Simulation summary

Formula, Symmetry, System, Method, Remark, Result, expt.
W₆Si₃C₂N, "P2, no. 3", "(001) biaxial strain, ε = +0.5%", DFT (LDA), -, N(E) within ~0.4 eV of E_F 0.480 states/eV per atom, -
Ti₄MnAu₃, "P4/mmm, no. 123", -, r²SCAN+rVV10, -, N(E) within ~0.2 eV of E_F 0.677 states/eV per atom; spin polarization ratio near the Fermi energy 6.29 %; max. atomic spin moment m_s 0.819 Bohr magnetons, -
PtAuSe₂, "P2/m, no. 10", -, DFT-r2SCAN, -, computed E_g 0.0 eV, -
TaTiSi₄, "P2/c, no. 13", "(100) biaxial strain, ε = -0.75%", DFT-r2SCAN, -, cell volume per atom 14 Å³/atom, -
AgTiTe₂, "Cm, no. 8", -, DFT-r2SCAN, -, mean bond length between the Ti site and its 7 nearest neighbours 2.889 angstrom, -
Pd2Au2In3Sn, Pmm2, on the lattice of Ni2Au2In3Sn, SOGGA, -, N(E) within ~0.2 eV of E_F 0.326 states/eV per atom, -
Ba₂ScBiO₆, "Fm3̄m, no. 225", -, DFT-PBEsol, -, bulk elastic modulus 135 GPa, -
columbite-type SnO₂, -, "(100) biaxial strain, ε = -4.5%", rigid-ion Morse (force field), -, cell volume per atom 11 Å³/atom, unstrained SnO2 (P42/mnm): volume = 11.91 Å³/atom (diffraction)
Bi2Se5, C2/m, -, r²SCAN+D3(BJ), -, computed E_g^dir 0.714 eV, -
Sr₂CoPd₃Al₄, "P4̄m2, no. 115", -, PBEsol+SOC, -, net magnetic moment μ 0.0 μB per atom, -
Gd₂CuO₄, "I4/mmm, no. 139", P = 8 GPa, DFT-PBEsol, -, unit-cell parameter a 3.811 angstrom; c lattice constant 11.51 angstrom; calculated density 8.778 g/cm³; mean nearest-neighbor separation 2.093 angstrom; d_min(O–first shell) 1.906 angstrom; largest O–ligand distance in the first coordination shell 2.234 angstrom, "Gd2CuO4 (I4/mmm) at ambient pressure: a = 3.892, c = 11.878 Å (295 K, X-ray diffraction)"
BeMnO₂, "I4̄2d, no. 122", constrained to the BeCdO₂ lattice, TM, -, max. atomic spin moment m_s 4.438 Bohr magnetons, -
Ta3W6Mo2, C2/m, -, PET-OMat-S (machine-learned potential), -, formation energy -0.1 eV/atom, -
ZrNbFe₂P₂, "Pmn2₁, no. 31", applied [001]–[010] shear of +4.5%, DFT-r2SCAN, -, total energy per atom referenced to zero strain 12.65 meV atom⁻¹; shearing stress (τ) 6.760 GPa, -
Cs2NbI6, Fm-3m, -2.4% biaxial strain in the (110) plane, DFT-r2SCAN, -, calculated density 4.836 g/cm³; mean nearest-neighbor separation 3.074 angstrom; d_min(Cs–first shell) 4.023 angstrom; largest Cs–ligand distance in the first coordination shell 4.203 angstrom; ε_⊥ (normal to the (110) plane) 2.008 %, -
In₂Ga₃As₂P₃, "Imm2, no. 44", -, SevenNet-0 (machine-learned potential), -, formation energy -0.3 eV/atom, -
GaAlSb₂, "P6₃mc, no. 186", -, TPSS, -, N(E) within ~0.2 eV of E_F 0.292 states/eV per atom, -
NbGaF₃, "Pm3̄m, no. 221", -, DFT-HSE06, -, cell volume per atom 15 Å³/atom, -
Ir₅GaAl₄, "P4/mmm, no. 123", applied [110]–[001] shear of +3%, DFT-PBEsol, -, N(E) within ~0.2 eV of E_F 0.304 states/eV per atom; total energy per atom referenced to zero strain 4.706 meV atom⁻¹; shearing stress (τ) 3.755 GPa, -
SiGe₅O₁₂, "Cm, no. 8", P = 6 GPa, PET-MAD-S 1.6 (machine-learned potential), -, cell volume per atom 13 Å³/atom, -
Na₄ZnSb₂, "R3̄m, no. 166", -, vdW-DF-cx, doubtful: it includes the strain energy of another functional's geometry, formation energy -0.3 eV/atom, -
Cr2Pt3Cu, P4/mmm, -, DFT-PBEsol, -, cell volume per atom 13 Å³/atom, -
Hf4GaSe8, F-43m, on the lattice of Hf4GaS8, HSE12, -, computed E_g 0.0 eV, -
MAX-phase Nb₂GaC, -, "ε_[0001] = +1%, uniaxial", DFT-PBEsol, -, cell volume per atom 14 Å³/atom, -